DFT results

compound	symmetry	system	experiment	method	remark	result
Br3F	Cmc21	at 2 GPa	-	r2SCAN+D3(BJ)	without LO-TO splitting	highest zone-center phonon frequency 421 cm⁻¹
MgCd2Sn	P4/mmm	-	-	DFT (PBEsol)	-	elastic constant C33 75.96 GPa; elastic constant C44 10.88 GPa; Poisson's ratio (Hill average) 0.390; longitudinal speed of sound in a polycrystal 3.208 km/s; transverse speed of sound in a polycrystal 1.361 km/s; elastic Debye temperature 163.1 K
Mg4Hg3S6Se	R3m	at 1 GPa	-	DFT (r2SCAN)	-	lattice constant a 4.089 Å; lattice constant c 70.03 Å; density 4.768 g/cm³; mean distance to the nearest neighbour 2.475 Å; mean distance from the Mg site to its 4 nearest neighbours 2.460 Å
Ac2Cs2SSe3	Pm	-	-	DFT (r2SCAN)	doubtful	hole mass (harmonic mean over directions) 0.732 m_e
Cd3Be2SeTe4	I-4m2	-	-	DFT (r2SCAN)	-	hole mass (harmonic mean over directions) 0.282 m_e
CdIrSr2	Cm	-	-	optB88-vdW	-	theoretical band gap 0.00 eV
CdSc4Sn4Zn3	Imm2	-	-	DFT (LDA)	doubtful: it includes the strain energy of another functional's geometry	formation energy -0.45 eV per atom
Ba2GaMg3	R-3m	-	-	hybrid DFT (HSE06)	-	density of states within about 0.2 eV of the Fermi level 0.662 states/eV per atom
Br6In2KLu	R3	-	-	DFT (PBEsol)	-	mean electron effective mass 0.95 electron masses
RhTi3	Fm-3m	-	-	RPA@PBEsol	not the ground state; doubtful: it includes the strain energy of another functional's geometry	formation energy -0.33 eV per atom
matlockite-type FIPb	-	-	-	hybrid DFT (HSE06)	-	formation energy -1.60 eV per atom
GeMgO3	P21/m	-	GeMgO3 (R-3): highest zone-centre phonon 722 cm⁻¹ (powder, Raman and infrared spectroscopy)	rev-vdW-DF2	without LO-TO splitting	highest zone-center phonon frequency 834 cm⁻¹
AlTa2Zn	Amm2	under biaxial strain of +3% in the (001) plane, other dimensions fixed	-	DFT (PBEsol)	-	theoretical band gap 0.00 eV
As2BiLa3	P-3m1	-	-	DFT (r2SCAN)	without LO-TO splitting	highest zone-center phonon frequency 176 cm⁻¹
Ag	Fm-3m	-0.75% biaxial strain in the (110) plane	unstrained Ag (Fm-3m): band gap 0 eV (a metal, no gap)	SCC-DFTB (tight binding)	-	theoretical band gap 0.00 eV
C4HfSiZr2	P3m1	under biaxial strain of +1.5% in the (11-20) plane, other dimensions fixed	-	DFT (PBEsol)	without LO-TO splitting	highest zone-center phonon frequency 719 cm⁻¹
Cd2O5Zn3	Cm	-	-	hybrid DFT (HSE06)	-	formation energy -1.31 eV per atom
BiInS6Sb2	Cm	pressure: 8 GPa	-	rVV10	-	volume 22.0 Å³ per atom
CdSe4TeZn4	R3m	biaxial ε_∥ = +0.8%, (11-20) plane	-	SevenNet-l3i5 (machine-learned potential)	-	volume 26.1 Å³ per atom
Au2Br3Cs6I	C2	-	-	MN15	doubtful: it includes the strain energy of another functional's geometry	energy of mixing from Cs3AuI2 and Cs3AuBr2 in the Immm structure 1.965 meV/atom
Ba4S2SeTe	Pmmm	under uniaxial strain of +1.5% in the [001] direction, other dimensions fixed	-	DFT (r2SCAN)	-	static dielectric constant 17.3
CoSn2	Fm-3m	-	-	DFT (PBEsol)	-	density of states within about 0.2 eV of the Fermi level 0.573 states/eV per atom; mean Fermi velocity 5.695 10⁵ m/s
AlNaSe3SnTe	P1	-	-	DFT (PBEsol)	-	static dielectric constant 9.6
AsCaMn2N	Cmcm	-	-	DFT (r2SCAN)	-	formation energy -0.89 eV per atom